| Crystal | Space group | Case | Theory | Volume per atom [Å3/atom] | measured |
|---|---|---|---|---|---|
| Ti3CN | R-3 | - | DFT-PBEsol | 11 | - |
| 3C-SiC | - | uniaxial [110] strain of +1.2% | PBEsol+D3(BJ) | 10 | unstrained SiC (F-43m): volume 10.35 Å³/atom (diffraction) |
| chalcopyrite CuGaSe2 | - | - | DFT (LDA) | 21 | volume 21.76 Å³/atom (293 K, diffraction) |
| W3MoO12 | Pmm2 | - | DFT-r2SCAN | 14 | - |